DFT results

rev-vdW-DF2 predicts that a nanosheet of SnGeTe2 (two monolayers stacked with a 180° twist, tin above germanium) (remark: doubtful) has a work function φ of 5.04 eV.

DFT (PBEsol) predicts that Pd4Mn4Co2PtFe [P1] (superlattice, 2/2 stacking) (remark: not the ground state; doubtful) has a DOS within ~0.4 eV of E_F of 1.072 states/eV per atom and a highest spin moment of any atom of 3.601 Bohr magnetons.

DFT-LDA gives NbTiWCo intermetallic [P4mm] a DOS within ~0.4 eV of E_F of 0.923 states/eV per atom.

DFT (PBEsol) predicts that HfPd2Cu [P4/mmm] has a ΔE_f of -0.50 eV atom⁻¹.

HLE17 gives CaSrGe2O6 [P4/mmm] (superlattice, 1/1 stacking) an effective mass of electrons of 0.18 m_0.

In the lab, Al (Fm-3m) shows a volume of 16.60 Å³/atom (diffraction). EAM (force field) gives hcp Al a volume of 17.0 Å3/atom.

HSE06+D3(BJ) gives AcHFI [R3m] a calculated energy gap of 4.70 eV.

DFT (PBEsol) predicts that Be8CoIrAl2 intermetallic [P-4m2] (superlattice, 2/2 stacking) has a volume of 9.1 Å3/atom.